Calculated properties

PBE run on (311) fcc cobalt metal surface, thickness t = 13.8 Å finished: electron work function = 4.5 eV [experimental value: Co (fcc, Fm-3m): work function = 5 eV]
PBE run on Ni2Ga3 (P-3m1), (0001) surface, 4.9 Å film finished: electron work function = 4.6 eV
PBEsol run on (100) Ru₃Ga surface (I4/mmm), thickness t = 3.7 Å finished: electron work function = 4.8 eV
WC run on TaNbC2 (R-3m), (11-20) surface, 6.3 Å film finished: electron work function = 4.0 eV
LDA run on VTeSe, Ta dopant on a vanadium site (Ta(V)) in a sheet, 14.3% Ta substitution finished: electron work function = 5.1 eV
optB86b-vdW run on tantalum(IV) selenide (TaSe₂) (P6₃/mmc), two-dimensional structure, 2L finished: electron work function = 5.6 eV [experimental value: TaSe2 (P63/mmc): work function = 5.5 eV (film, 4 layers, in-situ ultraviolet photoemission)]
PBE run on TlSe (P63/mmc), (10-10) surface, 13.5 Å film finished: electron work function = 4.9 eV
PBE run on (112̄0) CoAg surface (R3̄m), thickness t = 9.5 Å finished: electron work function = 4.2 eV
PW91 run on (100) TiMn₂Sn surface (Ama2), thickness t = 6.6 Å (remark: doubtful) finished: electron work function = 3.9 eV
PW91 run on indium(II) telluride (InTe) (Fm3̄m), (001) facet, thickness t = 9.4 Å finished: electron work function = 4.5 eV
RPBE run on NbSSe, Br dopant on a Se site (BrSe) in a sheet, 14.3% Br substitution (remark: doubtful) finished: electron work function = 5.7 eV
PBE run on (100) ordered Zr₀.₅Ti₀.₅Si surface (P2₁/m), thickness t = 5.1 Å finished: electron work function = 3.8 eV